Simulation summary

At the SOGGA11 level, Co2B (space group #140) shows a magnetization M of 0.66 μB/atom. As measured, Co2B (I4/mcm) has a saturation moment per atom of 0.5222 μB (single crystal, easy-axis spontaneous magnetization from Arrott-Belov plots).
According to SG4, MgCdHgTe3 (space group #20) has a direction-averaged hole mass mh (harmonic mean) of 0.175 m_e, a Voigt–Reuss–Hill shear modulus of 12.54 GPa, a Young's modulus (Voigt–Reuss–Hill average) of 34.00 GPa, a VRH Poisson's ratio of 0.356 and a polycrystalline P-wave velocity of 3.093 km/s.
According to DFT (r2SCAN), SnInO4 (space group I-4m2) (-2.4% biaxial strain in the (110) plane) has a relative change in the (110) interplanar spacing of 3.282 %.
At the LDA (VWN) level, AgAuI4 (space group C2/m) shows a calculated bandgap of 0.00 eV.
According to DFT (PBEsol), CoAu5 (space group #65) (remark: not the ground state; doubtful) has a D(E) averaged from about 0.2 eV below to about 0.2 eV above EF of 0.919 states/eV per atom.
According to DFT (PBEsol), BaScCuTe2Se (space group Cmc21) has a cell volume per atom of 26.9 Å^3/atom.
At the DFT (r2SCAN) level, wurtzite LiBr (under an applied pressure of 1.5 GPa) shows a direction-averaged hole mass mh (harmonic mean) of 1.081 m_e.
According to hybrid DFT (HSE06), BaNiTe2O8 (space group #148) has a calculated bandgap of 2.98 eV.
According to DFT (r2SCAN), WCu5 (space group P-62m) (on the lattice of WNi5) has a calculated bandgap of 0.00 eV.
According to DFT (r2SCAN), YPd4Cu2Si (space group #166) (biaxially strained by +1.5% in the (0001) plane) has a cell volume per atom of 15.4 Å^3/atom.
According to hybrid DFT (HSE06), tetragonal TiRh (+3% shear, axes [100] and [001]) has a calculated bandgap of 0.00 eV. In the lab, unstrained TiRh (phase not stated) shows a band gap of 0 eV (a metal, no gap).
At the r2SCAN0 level, Hf2SnSSe5 (space group #156) (biaxially strained by +2% in the (0001) plane) shows a calculated bandgap of 2.10 eV.